Calculated properties

Crystal & Symmetry & Method & Mean atomic volume [Å³/atom] & measured \\
\hline
fcc zirconium & - & r2SCAN & 23.3 & Zr (Im-3m): volume = 23.72 Å³/atom (diffraction) \\
C₇H₁₂ & P1̄ & HSE06+D3 & 7.8 & - \\
Mn₂CoPd & Fm3̄m & r2SCAN & 13.5 & - \\
Ge₂Te & Cmcm & r²SCAN+rVV10 & 27.8 & - \\
La2HgThO6 & R-3m & r2SCAN & 17.5 & - \\
TcO₃ (technetium trioxide) & Pm3̄m & r2SCAN & 13.0 & - \\
Sc₄As₃Se & Cmmm & r2SCAN & 20.5 & - \\
Ca2Pd3Zn & R-3m & r2SCAN & 18.6 & - \\
Cs4Cd2GeSiTe8 & Cc & r²SCAN+rVV10 & 40.8 & - \\
Co8As & I4/mmm & r2SCAN & 11.1 & - \\
NaCl-type lutetium monotelluride & - & r²SCAN+rVV10 & 26.9 & volume = 26.48 Å³/atom (diffraction) \\
CrTiNbO6 & P3 & r2SCAN & 10.4 & - \\
Bi(IO₃)(SO₄) (bismuth iodate sulfate) & P2₁/c & r2SCAN & 13.3 & - \\
SbSF & P21/c & r²SCAN+rVV10 & 20.6 & - \\
DyTaO₄ (dysprosium tantalate) & P2/c & r2SCAN & 12.2 & volume = 12.36 Å³/atom (diffraction) \\
NiBeP & Pnma & r2SCAN & 11.6 & - \\
CdGa4ON4 & R3m & r2SCAN & 11.9 & - \\
Li₆BP(PO₄)₂ & Imm2 & r²SCAN+rVV10 & 10.8 & - \\
AsTe₂ & P2₁/c & r²SCAN+rVV10 & 31.2 & - \\
VIrSi & F4̄3m & r2SCAN & 15.5 & - \\
PbBi₃ & Im3̄m & r²SCAN+rVV10 & 33.5 & - \\
KNaLiAs & R3m & r2SCAN & 26.0 & - \\
Cs₆BeBi₂Te & R3̄m & r²SCAN+rVV10 & 53.4 & - \\
wurtzite InN & P63mc & r2SCAN & 15.6 & volume = 15.39 Å³/atom (diffraction) \\
CaSc₄O₆ & C2/m & r2SCAN & 12.1 & - \\
Mg₃Si₂Te₆ & R3̄ & r²SCAN+rVV10 & 28.7 & - \\
Li₅Ga₇Al₃Sn₅Sb₅ & Pmm2 & r²SCAN+rVV10 & 24.4 & - \\
Lu₃Au₃Bi₄ & I4̄3d & r²SCAN+rVV10 & 24.6 & - \\
Pr23Ru7Tl4 & P63mc & r2SCAN & 29.3 & - \\
Cs₄Hf₃O₇(O₂) & P1̄ & r2SCAN & 19.8 & - \\
HfAlB₄ & P6/mmm & r2SCAN & 9.2 & - \\
Fe₅CoB₂ & Amm2 & r2SCAN & 9.9 & - \\